Simulation summary

* AgCuInS4Tl (space group I-4, tetragonal): r²SCAN calculated density 5.498 g/cm3, average nearest-neighbor distance 2.386 Å, a-axis lattice constant 5.758 Å, lattice parameter c 11.27 Å, mean distance d_avg of the 4 nearest atoms from the S site 2.481 Å
* argutite (GeO2): HSE calculated energy band gap 3.69 eV [measured: band gap = 4.6 eV (rutile, single crystal, spectroscopic ellipsometry)]
* Co4NiSc5 (space group P4/mmm, tetragonal): GGA-PBEsol bulk modulus K 124 GPa
* AuGaZr (space group F-43m, cubic): GGA-PBEsol lowest optical phonon frequency at Γ (imaginary shown as negative) 167.2 cm⁻¹, optical anisotropy Δn (ne − no) 0.000
* Cd2CsCu2KS4 (space group Cmm2, orthorhombic): r²SCAN (remark: doubtful: the cell and its end members may not have kept one structure) energy of mixing ΔE_mix (reference states: CsCuCdS2 and KCuCdS2, both in space group Cmme) 7.297 meV/atom
* Hf2SeTe5Zr (space group P3m1, trigonal), at 2 gigapascals: SCAN+rVV10 DOS near EF (about ±0.2 eV) 0.233 states/eV per atom
* VNbC2 (space group I41/amd): HSE calculated energy band gap 0.00 eV
* B5P3Sb2 (space group R3m, rhombohedral), (0001) plane strained biaxially by +1%: GGA-PBEsol (remark: without LO-TO splitting) highest optical phonon frequency at Γ 780 cm⁻¹
* Al4C2MnRe3Y2 (space group Fmmm, orthorhombic): PBEsol+DMFT maximum dynamically screened moment of a d shell in the paramagnetic state 1.414 μ_B, largest instantaneous d-shell magnetic moment 2.316 μ_B, quasiparticle mass renormalization 1.964
* Al4As2PSb (space group R3m, rhombohedral), at 6 gigapascals: r²SCAN lowest optical phonon frequency at Γ (imaginary shown as negative) 47.61 cm⁻¹, Tr(κL)/3 at 300 K 31.79 W/m-K, κph(300 K) perpendicular to the c axis 38.56 W/m-K, mean κ_lat of the monoisotopic crystal at T = 300 K 32.07 W/m-K
* AgScSn2 (space group P4/mmm, tetragonal): r²SCAN formation energy -0.33 eV/atom
* ZrTaSi (space group P4/nmm): GAM DOS near EF (about ±0.4 eV) 0.441 states/eV per atom
* AgMgPdZr (space group F-43m, cubic): GGA-PBEsol mean atomic volume 17.7 Å³/atom
* Cu6TaVZn4 (space group I4/mmm, tetragonal), at 20 gigapascals: r2SCAN+SOC DOS near EF (about ±0.4 eV) 0.428 states/eV per atom
* C49 Ge2Hf: rev-vdW-DF2 mean atomic volume 18.4 Å³/atom [measured: volume = 18.03 Å³/atom (diffraction)]
* CoLuOP (space group P4/nmm, tetragonal): r²SCAN lowest optical phonon frequency at Γ (imaginary shown as negative) 65.14 cm⁻¹